First-principles data

With PBE+D3(BJ), we obtain for 3R-MoS2 in R3m a directional harmonic mean hole mass ⟨1/mh*⟩⁻¹ of 0.686 m0. In experiments on MoS2 (2H, P63/mmc), the hole mass is 0.8 m_e (in the basal plane, 20 K, ARPES).